DFT results

- SrRh2B2N (I4/mmm): HSE06 calculated band gap 0.00 eV
- Mg3Pt2Au (P4/mmm), ε_biax = -1.5% in the (110) plane: PET-OMAD-S (machine-learned potential) lowest Γ-point phonon frequency excluding acoustic modes (imaginary reported as negative) 60.64 cm^-1
- LuPd (Pm-3m), in the ScPd lattice: r2SCAN density of states within about 0.2 eV of the Fermi energy 0.468 states/eV per atom, Fermi-surface average of vF 8.922 10⁵ m/s
- SnPtS3Te (P3m1): HSE06+D3(BJ) calculated band gap 0.35 eV
- Ca6InGaO2 (Fm-3m), at 2 GPa: MACE-MPA-0 (machine-learned potential) V/N 22.2 Å3/atom
- Sn5S2Se2Te (R3m), on the lattice of Pb5S2Se2Te: HISS calculated minimum vertical band gap 0.551 eV
- Cs2BiF6 (P-3m1): mBEEF (remark: doubtful: the average over energy may be far from the value at the Fermi level itself, and can even change the other way) density of states within about 0.4 eV of the Fermi energy 0.307 states/eV per atom
- As5P3 (P3m1), uniaxial strain ε = +2% along [11-20]: N12 density of states within about 0.2 eV of the Fermi energy 0.132 states/eV per atom
- LaLuAg2O2 (Imma): HSE06 V/N 19.9 Å3/atom
- Z phase (NbCrN), uniaxial strain ε = -1% along [001]: MACE-MPA-0 (machine-learned potential) V/N 11.3 Å3/atom [measured: unstrained NbCrN (P4/nmm): volume = 11.36 Å³/atom (diffraction)]
- NaNO2 (Imm2): PET-OMat-S (machine-learned potential) V/N 13.9 Å3/atom [measured: volume = 13.92 Å³/atom (diffraction)]
- Sc3PS2 (C2/m): PET-MAD-S 1.6 (machine-learned potential) ω_max(Γ) of the simulation cell 350.4 cm^-1
- SrRuSn3 (I4mm): PBEsol lowest Γ-point phonon frequency excluding acoustic modes (imaginary reported as negative) 62.03 cm^-1
- Ag3AuTeSe (Cm): r2SCAN+rVV10 (remark: doubtful: it includes the strain energy of another functional's geometry) formation energy -0.05 eV/atom
- PbSn2ZnS4 (Cm), ε_biax = -1.5% in the (100) plane: r2SCAN elastic strain energy 1.852 meV/atom, average in-plane normal stress (+ tensile, − compressive) -0.786 GPa
- Ca2MgTe3 (P-3m1): LDA hole effective mass (harmonic mean over directions) 0.315 m_e
- KNaBa2Br6 (R3), +1.5% biaxial strain in the (0001) plane, other dimensions held: r2SCAN εs 6.1
- A15 Mo3Ge (Pm-3n): r2SCAN unit-cell parameter a 4.940 Å, mass density 9.928 g/cc, average nearest-neighbor distance 2.543 Å, average bond length from Ge to its 12 closest atoms 2.762 Å [measured: a = 4.933 Å (polycrystal), density = 9.7 g/cm³ (cubic)]
- ScBr2I (C2/m): r2SCAN+rVV10 formation energy -1.68 eV/atom
- Co2Ni2GeSi (P4mm): optB88-vdW magnetization M 0.12 μB per atom
- BaPt2Sn2 (I4/mmm): r2SCAN+rVV10 formation energy -0.77 eV/atom
- Nb2AsP (R3m): PBEsol lowest Γ-point phonon frequency excluding acoustic modes (imaginary reported as negative) 158.4 cm^-1
- Ti5Pd (Cmmm), uniaxial strain ε = +2% along [100]: PBEsol density of states within about 0.2 eV of the Fermi energy 1.384 states/eV per atom, elastic strain energy 0.781 meV/atom, stress along the uniaxial loading direction (positive for tension) 0.612 GPa
- Hf3Al2B4 (R32), [1-100] axis strained by +1.6%, remaining dimensions unchanged: PET-OMAD-S (machine-learned potential) lowest Γ-point phonon frequency excluding acoustic modes (imaginary reported as negative) 106.2 cm^-1